D023 ZrAl3 (No. 139) by BEEF-vdW → mean atomic volume 17 Å3/atom; vs experiment: volume 17.28 Å³/atom (diffraction)
body-centered tetragonal NbO2 (No. 88) by BEEF-vdW, with its ensemble's spread → E_f -2.5 eV/atom; vs experiment: formation enthalpy -799 kJ/mol (298 K)
orthorhombic BaI2 (No. 62) by PBE0 → calculated bandgap energy 5.1 eV
MgGa2S4 (C2/c) by r²SCAN+D4 → total (electronic + ionic) dielectric constant 9
NbI5 (No. 2) by RPBE (remark: it relaxed far from the starting structure) → mean atomic volume 69 Å3/atom; vs experiment: volume 37.95 Å³/atom (diffraction)
green phase BaYb2CuO5 by LDA → mean atomic volume 13 Å3/atom; vs experiment: volume 13.28 Å³/atom (diffraction)
D024 TiPd3 (No. 194) by AM05 → E_f -0.7 eV/atom; vs experiment: formation enthalpy -260 kJ/mol (powder, direct synthesis calorimetry)
CuCd(SeO3)2 (No. 14), at the r2SCAN geometry by r²SCANh → calculated lowest direct bandgap 3.25 eV
pyrite-type OsSe2 by vdW-DF3-opt2 → lattice parameter a 5.988 angstrom; vs experiment: a = 5.94 Å (C2 (pyrite type), diffraction)
ThCr2Si2-type BaPd2As2 by optB88-vdW → lattice parameter a 4.526 angstrom, cell parameter along the c axis 10.525 angstrom; vs experiment: a = 4.486, c = 10.315 Å (high-temperature form, ThCr2Si2 type)
chalcopyrite AgAlS2 (No. 122), at the r2SCAN geometry by HSE06 → calculated bandgap energy 3.2 eV; vs experiment: band gap 3.13 eV (chalcopyrite)
K3Cu3Th2S7 (No. 63) by r²SCANh → calculated bandgap energy 2.3 eV; vs experiment: optical gap 2.49 eV (at an unstated temperature, by optical spectroscopy)
C14 Laves phase TiCr2 by r²SCAN → binding energy per atom relative to free atoms 3.77 eV/atom
MgCu2 (No. 227) by PBEsol → lattice parameter a 6.947 angstrom; vs experiment: a = 7.08 Å (C15)
alpha-NiS by r²SCAN → bulk modulus K 113 GPa; vs experiment: bulk modulus 156 GPa (NiAs type, isothermal, powder XRD)
1T-PtS2 (P-3m1) by r²SCAN+D4 → E_f -0.5 eV/atom; vs experiment: formation enthalpy -108.8 kJ/mol, or -0.3759 eV/atom